## NbMoW (space group Imma)
PET-MAD-S 1.6 (machine-learned potential) results
volume: 17.1 Å³ per atom

## indium monophosphide (InP), +1% biaxial strain in the (110) plane
DFT-LDA results
volume: 25.2 Å³ per atom
experiment: unstrained InP (F-43m): volume = 25.27 Å³/atom (diffraction)

## rock-salt scandium(III) nitride (space group Fm3̄m)
HSEsol results
volume: 11.1 Å³ per atom
experiment: volume = 10.94 Å³/atom (diffraction)

## InAl₄As₃P₂ (space group Imm2)
PET-OMAD-S (machine-learned potential) results
volume: 22.8 Å³ per atom

## Hf₂TiS₆ (space group R3̄)
r²SCAN+D3(BJ) results
volume: 21.3 Å³ per atom

## Ni₃Pd (space group I4/mmm)
EAM (force field) results
volume: 12.0 Å³ per atom

## magnesium telluride (MgTe) (space group R3̄m), +2% uniaxial strain along [11-20]
PET-OMat-S+D3(BJ) (machine-learned potential) results
volume: 31.8 Å³ per atom
experiment: unstrained MgTe (P63mc): volume = 33.00 Å³/atom (diffraction)

## Al₆N₂P₂SbAs (space group P1)
DFT (r2SCAN) results
volume: 17.9 Å³ per atom

## Pd₅Zn (space group P6̄2m)
PET-MAD-S 1.6 (machine-learned potential) results
volume: 14.7 Å³ per atom

## La₄Ni₂Zn₂BC (space group I4/mmm)
DFT-LDA results
volume: 20.6 Å³ per atom

## TaTiZnGa (space group I-4m2)
rev-vdW-DF2 results
volume: 15.7 Å³ per atom

## Zn2SnSiN4 (space group I-4), -1% biaxial strain in the (001) plane
MACE-MPA-0 (machine-learned potential) results
volume: 12.1 Å³ per atom